At the DFT-HSE06 level, an Ag_Zn center (next to 4 Ca and 4 La) in tetragonal CaLa₂Zn₃ [P4/mmm, #123] (site fraction 1/12) shows an electronic density of states near the Fermi level (within about 0.4 eV) of 0.630 states/eV per atom.

At the PBEsol+DMFT level, a Ni_Fe center (next to 4 Al and 8 Fe) in tetragonal Fe₆GaAl [P4/mmm, #123] (16.7% Ni-doped) shows a highest long-lived on-site d-electron moment in the paramagnetic (PM) phase of 1.883 μ_B and a maximum equal-time d-shell moment of 2.370 μ_B.

In the lab, undoped GeO2 (rutile, P42/mnm) shows a band gap of 4.6 eV (single crystal, spectroscopic ellipsometry). At the DD-RSH-CAM level, a Mo_Ge center in rutile germanium oxide (site fraction 1/8) shows a theoretical max. energy gap near EF of 3.584 eV, a theoretical E_LUMO − E_HOMO of 3.584 eV, a net magnetic moment of the simulation cell (spin only) of 2 μ_B and a largest single-site spin moment (m_max) of 1.270 μ_B.

At the DFT-HSE06 level, a (010) slab of orthorhombic Hf₃Rh₂PdGaAl₂ [Amm2, #38] (18.6 Å thick) shows an electronic density of states near the Fermi level (within about 0.2 eV) of 0.403 states/eV per atom.

At the DFT (LDA) level, a 2D slab of rhombohedral ZrTeHI [R3m, #160] (1-layer-thick film) (remark: doubtful) shows an ionization potential of 4.62 eV.

At the PBEsol+DMFT level, monoclinic Ca₂V₃O₈ [C2/m, #12] shows a highest long-lived on-site d-electron moment in the paramagnetic (PM) phase of 0.995 μ_B and a maximum equal-time d-shell moment of 1.564 μ_B.

At the DFT-PBEsol level, Cu substituting for Hg in Cd2HgS3 [P1] (1 in 6) (remark: doubtful) shows a net magnetic moment of the simulation cell (spin only) of 0.338 μ_B and a largest single-site spin moment (m_max) of 0.104 μ_B.

At the DFT-r2SCAN level, cubic Y₂FeGa₆ [Fm3̄m, #225] shows a net magnetization of 0.24 Bohr magnetons per atom.

At the DFT-PBEsol level, the (100) surface of NbTe4 [P4/mcc] (6.5 Å film) shows a γ_surf of 0.17 J m⁻².

According to PET-OMat-S (machine-learned potential), a Li_Zn center in hexagonal Nb₂CuZn₃ [P6₃/mmc, #194] (site fraction 1/18) has an energy of substitution of 0.70 eV.

According to rev-vdW-DF2, an Au_Pd center in trigonal CaMgPd₂Si₂ [P3̄m1, #164] (site fraction 1/18) has an electronic density of states near the Fermi level (within about 0.4 eV) of 0.403 states/eV per atom.

According to DFT (LDA), a V_Au (q = 0) center in monoclinic PdAu₂Al₆ [C2/m, #12] (45-atom supercell) has an electronic density of states near the Fermi level (within about 0.4 eV) of 0.334 states/eV per atom.

According to BEEF-vdW, a Ni_Co center in cubic NpCo₂ [Fd3̄m, #227] (site fraction 1/16) (remark: doubtful: it includes the strain energy of another functional's geometry) has an energy of substitution of -2.37 eV.

At the SevenNet-0 (machine-learned potential) level, monoclinic Mn₂Fe [C2/m, #12] shows a Hill-averaged shear modulus GH of 80.63 GPa, a polycrystalline Young's modulus (Hill) of 221.3 GPa, a Poisson's ratio νH in the Hill approximation of 0.372, a vL (polycrystal) of 6.792 km s⁻¹, a polycrystalline transverse sound velocity of 3.067 km s⁻¹ and a θD^el of 467.2 K.

In experiments on YSi (Cmcm), a = 4.26, b = 10.53, c = 3.83 Å (orthorhombic Cmcm, 300 K, powder XRD, on the paper's own axes). According to DFT-r2SCAN, CrB-type yttrium monosilicide [Cmcm, #63] has an a-axis length of 4.285 Å, a lattice constant b of 10.57 Å and a lattice parameter c of 3.836 Å.

At the DFT-PBEsol level, orthorhombic PdAu₄SnAs₂ [Immm, #71] shows a V/N of 18.8 Å3/atom.

At the DFT-r2SCAN level, rhombohedral LiSr₃IrO₆ [R3̄c, #167] (remark: doubtful: the cells may differ in a second way, such as a distortion that only some of them made, so their differences needn't come from the stated change) shows an electronic density of states near the Fermi level (within about 0.4 eV) of 0.311 states/eV per atom and a near-EF spin polarization of -94.35 %.

At the DFT-r2SCAN level, a (112̄0) slab of rhombohedral CoNi₃Cu₃ [R3m, #160] (3.7 Å thick) shows a work function φ of 4.36 eV.

At the rVV10 level, monoclinic TaMoS₃Se [Cm, #8] shows a V/N of 19.8 Å3/atom.

According to DFT-HSE06, trigonal Mg₆Rh₂Pd [P3̄m1, #164] has an electronic density of states near the Fermi level (within about 0.2 eV) of 0.196 states/eV per atom.

According to HSEsol, monoclinic Rh₃Co₃Al₂ [Pm, #6] has an electronic density of states near the Fermi level (within about 0.4 eV) of 0.263 states/eV per atom, a near-EF spin polarization of -15.30 % and a largest single-site spin moment (m_max) of 2.355 μ_B.

At the SCAN+rVV10 level, As14Be2Te19 [P1] (far pair) (remark: doubtful: it includes the strain energy of another functional's geometry) shows a pairwise interaction energy ΔE_int (positive = repulsive) of -2.458 eV.

According to DFT-r2SCAN, a (010) slab of monoclinic Y₃Cu₄Zn₂ [C2/m, #12] (8.5 Å thick) has a γ_surf of 1.35 J m⁻².

At the MACE-MPA-0 (machine-learned potential) level, a (010) slab of orthorhombic Zr₂VCN₂ [Imm2, #44] (4.5 Å thick) shows a γ_surf of 1.60 J m⁻².

According to optPBE-vdW, the (100) surface of ZrCuGeAs [P4/nmm] (7.4 Å film) has a work function φ of 4.71 eV.

At the DFT (LDA) level, a (001) slab of orthorhombic yttrium sesquitelluride [Fddd, #70] (12.9 Å thick) shows an ionization potential of 5.24 eV.

At the DFT-PBEsol level, B substituting for Si in reidite (ZrSiO4) [I41/a] (1 in 10) shows an energy of substitution of 4.18 eV.

At the M06-SX level, tetragonal ZnCuO₂ [P4/mmm, #123] shows a theoretical E_gap of 0.00 eV.

According to DFT-r2SCAN, a V_Na (q = 0) center in hexagonal K₂NaBi [P6₃/mmc, #194] (32-atom supercell) has a net magnetic moment of the simulation cell (spin only) of 1 μ_B and a largest single-site spin moment (m_max) of 0.203 μ_B.

According to HISS, the (11-20) surface of BaCuBi [P-6m2] (4.6 Å film) has an E_vac − E_CBM of 2.35 eV.

When Rb2LiVS4 (Fddd) is measured, a = 5.813, b = 13.083, c = 23.164 Å (X-ray diffraction, on the paper's own axes). At the DFT-HSE06 level, Rb2LiVS4 [Fddd] shows an a-axis length of 5.841 Å, a lattice constant b of 13.41 Å, a lattice parameter c of 23.51 Å, a theoretical density of 2.576 g/cc, a mean NN distance of 2.498 Å and a smallest interatomic separation of 2.136 Å.

According to HSE12s, a (100) slab of monoclinic Fe₂Pd₆Ag [C2/m, #12] (8.1 Å thick) has a work function φ of 4.41 eV.